DFT results

| Formula | Space group | System | experiment | Method | Remark | Result |
|---|---|---|---|---|---|---|
| Sb2SSeTe | P21/m | two-dimensional (2D) nanosheet, 1L nanosheet | - | HSE06 | - | calculated band gap Eg 1.06 eV |
| Ni3Pd | P21/m | (010) facet, 3.6 Å thick | - | PBEsol | - | E_surf 2.27 J/m2 |
| Nb2Ta2Sr3Ba2O15 | P3m1 | - | - | SevenNet-l3i5+D3(BJ) (machine-learned potential) | - | formation energy -3.01 eV/atom |
| rock salt InN | Fm-3m | (001) facet, 9.3 Å thick | - | revPBE+D3(BJ) | doubtful | mean density of states in a window of roughly ±0.2 eV centred on EF 0.062 states/eV per atom |
| Cs2IrCl6 | Fm-3m | (111) surface, 11.7 Å film | - | PBE | - | work function 5.52 eV |
| ordered Si0.5Ge0.5 | Iba2 | (100) facet, film thickness: 13.5 Å, termination: H | - | LDA | doubtful: it includes the strain energy of another functional's geometry | surface energy γ relative to the bulk crystal and gas-phase H2 0.152 J/m2 |
| 2H epsilon-GaSe | - | - | band gap 2.0 eV (300 K) | PBE+D3(BJ) | - | calculated widest gap in the density of states around EF 0.771 eV; calculated energy separation between the highest filled and lowest empty states 0.771 eV |
| NiCu | P4/mmm | (110) facet, 3.5 Å thick | - | PET-OMat-S (machine-learned potential) | - | E_surf 2.00 J/m2 |
| Ag2ClBr | R-3m | - | - | PET-MAD-S 1.6 (machine-learned potential) | - | V/N 22.8 Å3/atom |
| CsGeBr2Cl | Cm | (010) facet, 8.0 Å thick | - | HSE06@PBE | - | calculated band gap Eg 3.96 eV |
| Ni2Co2Fe | - | slab cut parallel to the (100) plane, thickness ≈ 11 Å, indices referred to the ordered cell, Mn substituted for the outermost Co | - | r²SCAN | - | work function 4.21 eV |
| ScInAl2N4 | P3m1 | neutral Sc-on-Al antisite (site 2 of 2), 32-atom cell | - | PBEsol | - | average outward displacement of the defect's nearest neighbors 0.114 Å; largest displacement magnitude among host-lattice atoms 0.129 Å |